Computed values

Measurements on unstrained MoO3 (orthorhombic alpha-MoO3, Pnma) find a band gap of 3.2 eV. When MoO3 [Cmcm] (+1.6% biaxial strain in the (100) plane) is calculated with ωB97X, the calculated band gap is 5.93 eV.

When HfZrCo2Au2Zn2 [P-4m2] is calculated with PBEsol, the calculated band gap is 0.00 eV.

We ran HSE06 on ZrTiPd2Si2 [P-4m2] (P-4m2 order with 100% unlike pairs) and found that its calculated band gap is 1.05 eV.

When AgCuIn [I4/mmm, tetragonal] is calculated with PBEsol, the calculated band gap is 0.00 eV.

We ran HSE06 on Sc4SiS4 [Cc] and found that its calculated band gap is 0.00 eV.

When AgCu₃Au₃In [P6̄m2, hexagonal] (under 9 GPa) is calculated with HSE06, the calculated band gap is 0.00 eV.

We ran r2SCAN+rVV10 on As₂TeSeBr₂ [Pm, monoclinic] and found that its calculated band gap is 1.00 eV.

We ran HSE06 on HfMoO₅ [Amm2, orthorhombic] (under 2 GPa) (remark: doubtful) and found that its calculated band gap is 0.21 eV.

We ran PBEsol on NbIr₂ [Cmcm, orthorhombic] (lattice fixed to that of CrIr₂) and found that its calculated band gap is 0.00 eV.

When C2H6N10O2 [P-1] (at 1.5 GPa) is calculated with evGW0@r2SCAN, the calculated band gap is 5.98 eV.

When Mn2B3 [P63/mmc] is calculated with PBEsol, the calculated band gap is 0.00 eV.

When Y₃ScO₆ [R3̄, rhombohedral] (under 16 GPa) is calculated with DD-RSH-CAM, the calculated band gap is 7.96 eV.

When PuCo2Si2 [Fmmm] (+2.25% uniaxial strain along [100]) is calculated with PBEsol, the calculated band gap is 0.00 eV.

When ordered Cd₀.₅Zn₀.₅Se₀.₇₅Te₀.₂₅ [P3m1, trigonal] is calculated with HSE06, the calculated band gap is 0.77 eV.

When KCuBi₂O₂Se₂ [P4̄m2, tetragonal] is calculated with WC, the calculated band gap is 0.46 eV.

We ran LDA on Sn₂CdBr₆ [P3̄1m, trigonal] (lattice fixed to that of Pb₂CdBr₆) and found that its calculated band gap is 2.02 eV.

When K₂LiCrH₆ [P3̄m1, trigonal] is calculated with HSE06, the calculated band gap is 4.62 eV.

We ran mBEEF on Sc₂Cu₂Al₂InSn [Cmmm, orthorhombic] (biaxial ε∥ = +0.75%, (100) plane) and found that its calculated band gap is 0.00 eV.

When Mn₃Pt₂PdNi₂ [Pmmm, orthorhombic] is calculated with LDA, the calculated band gap is 0.00 eV.

We ran MS-B86bl on FeIr₃ [Pm3̄m, cubic] and found that its calculated band gap is 0.00 eV.

We ran r2SCAN+D3(BJ) on GeBi₆Te₁₀ [R3̄m, rhombohedral] (under biaxial strain of -3.6% in the (0001) plane, other dimensions fixed) and found that its calculated band gap is 0.46 eV.

We ran SOGGA11-X on CsKOsO4 [I-4] and found that its calculated band gap is 4.48 eV.

When Ag₃Sn₂ [C2/m, monoclinic] is calculated with HSE06, the calculated band gap is 0.00 eV.

In the lab, PdSe2 (layered pentagonal, Pbca) shows a band gap of 0.5 eV (optical transmission and reflection). When PdSe₂ (palladium diselenide) [P6₃/mmc, hexagonal] is calculated with optB88-vdW, the calculated band gap is 0.00 eV.